BEEF-vdW run on hexagonal Au1 Co1 O2 in No. 194, cobalt-site zinc, 1 out of 8 (remark: doubtful: the moment doesn't fit the electron count, so bands are partly filled on this k-mesh) finished: net spin moment of the cell = 0.720 μB, largest spin moment on one atom = 0.071 μB
HSE06 hybrid DFT run on AlNbO4 in P2/c, (001) surface, 9.7 Å film finished: calculated smallest direct gap = 4.328 eV
r2SCAN+rVV10 run on X1-La2SiO5 (remark: doubtful: it includes the strain energy of another functional's geometry) finished: formation energy = -3.65 eV per atom
BEEF-vdW run on Ba2RhNi in R3m (remark: doubtful: it includes the strain energy of another functional's geometry) finished: formation energy = -0.22 eV per atom
DFT (PBEsol) run on tetragonal ordered Hf0.5Ti0.5Ag5 in No. 139 finished: formation energy = 0.01 eV per atom
r2SCAN meta-GGA run on orthorhombic Ba1 P2 Sr1 Zn1 in No. 36, (110) surface, 8.2 Å thin film finished: ionization energy = 2.85 eV
r2SCAN meta-GGA run on Hf2 In5, (100) film, ~10 Å thick, outermost In replaced by Mg finished: density of states within about 0.2 eV of the Fermi level = 0.707 states/eV per atom
MACE-MPA-0+D3(BJ) (machine-learned potential) run on BiGaO3 in Pmc21 finished: lowest optical phonon at the zone centre (negative if imaginary) = 40.56 cm⁻¹
GAM run on hexagonal Co1 Pd1 in No. 187 finished: density of states within about 0.2 eV of the Fermi level = 1.168 states/eV per atom, spin polarisation near the Fermi level = -77.21 %, largest spin moment on one atom = 2.122 μB; vs lab value: Co0.5Pd0.5 (alloy, Fm-3m): ordered moment 1.97 μB (for Co, magnetic diffuse neutron scattering)
r2SCAN meta-GGA run on tetragonal Mg1 Pt1 Zr2 in No. 99, (110) surface, 7.0 Å thin film finished: work function = 3.81 eV
r2SCAN meta-GGA run on tetragonal Mo6 Ta9 V1 in No. 99, middle pair finished: shortest distance between the two V atoms = 4.533 Å
r2SCAN meta-GGA run on hexagonal Ag6 Ca1 Ga4 in No. 187, gallium-site germanium (9-fold site), 1 out of 12 finished: substitution energy = 0.48 eV
HSE06 hybrid DFT run on orthorhombic Au2 Nb1 in No. 63, (001) surface, 9.6 Å thin film (remark: doubtful: it includes the strain energy of another functional's geometry) finished: surface energy = 1.08 J/m²
r2SCAN meta-GGA run on tetragonal Mg1 Ti1 Zr2 in No. 123, neutral hydrogen interstitial defect, relative to the pure elements, supercell of 36 atoms finished: formation energy = -0.79 eV
MS1 run on tetragonal Cd1 Na2 S4 Sn1 in No. 82, sodium-site strontium (site 2 of 2), 1 out of 8 (remark: doubtful: it includes the strain energy of another functional's geometry) finished: substitution energy = -0.46 eV
r2SCAN+rVV10 run on hexagonal La1 Ni1 Sb1 in No. 194, (11-20) surface, 8.7 Å thin film finished: surface energy = 1.32 J/m²
r2SCAN+D3(BJ) run on monoclinic N3 Nb1 Sr2 in No. 15, nitrogen-site phosphorus (site 3 of 4), 1 out of 12 finished: substitution energy = 0.69 eV
HSE06 hybrid DFT run on hexagonal Ba1 Ge1 Pd2 in No. 194 (remark: doubtful: it includes the strain energy of another functional's geometry) finished: formation energy = -0.78 eV per atom
optB86b-vdW run on Ca2AgSi3 in Fmmm, Sn substituting for Si (site 2 of 2), 1 in 12 (remark: doubtful: it includes the strain energy of another functional's geometry) finished: substitution energy = 0.47 eV
DFT-LDA run on orthorhombic Cl2 Cr1 O2 Tl1 in No. 25, sheet, 1-layer-thick film finished: magnetic moment = 0.50 μB per atom
vdW-DF3-opt1 run on monoclinic La1 Ni4 Y2 Zn2 in No. 12, (010) surface, 8.2 Å thin film (remark: doubtful: it includes the strain energy of another functional's geometry) finished: surface energy = 1.56 J/m²
AM05 run on trigonal C3 Si2 W1 in No. 156, carbon-site nitrogen (next to 4 Si), 1 out of 12 finished: density of states within about 0.4 eV of the Fermi level = 0.353 states/eV per atom
DFT (PBEsol) run on monoclinic As1 Ge1 Sc4 Te2 in No. 10, arsenic-site tin, 1 out of 4 finished: density of states within about 0.4 eV of the Fermi level = 0.319 states/eV per atom
TM run on orthorhombic C2 Ni1 Pu1 in No. 38 finished: calculated band gap = 0.00 eV
BEEF-vdW run on orthorhombic Ir3 Mo2 Si4 in No. 44 finished: density of states within about 0.4 eV of the Fermi level = 0.518 states/eV per atom
r2SCAN+rVV10 run on monoclinic Bi2 Ga2 Sb2 Te9 in No. 12, sheet, 2-layer-thick film finished: mean distance to the nearest neighbour = 2.874 Å, height between the outermost atoms = 18.22 Å, mean spacing of the layers = 10.45 Å
r2SCAN meta-GGA run on monoclinic As3 Mo1 Nb1 in No. 12 finished: lattice constant a = 13.96 Å, lattice constant b = 3.303 Å, lattice constant c = 10.06 Å
EAM (force field) run on monoclinic Cu5 Ni3 Pt3 W1 in No. 8 (remark: doubtful: it relaxed to a cell whose proportions differ from the given one's by over 8%) finished: bulk modulus = 161 GPa
DFT (PBEsol) run on RhAsP in P21 finished: volume = 15.9 Å³ per atom
rev-vdW-DF2 run on triclinic Ag3 C4 Cu1 N4 O4 in No. 2 finished: electron effective mass = 0.74 electron masses
r2SCAN+rVV10 run on trigonal C1 Ga1 N1 Ti3 in No. 164, gallium-site tin, 1 out of 8 (remark: doubtful: it includes the strain energy of another functional's geometry) finished: substitution energy = 0.13 eV
DFT (PBEsol) run on Zr4Ta2NiGe2 in Amm2 finished: volume = 18.0 Å³ per atom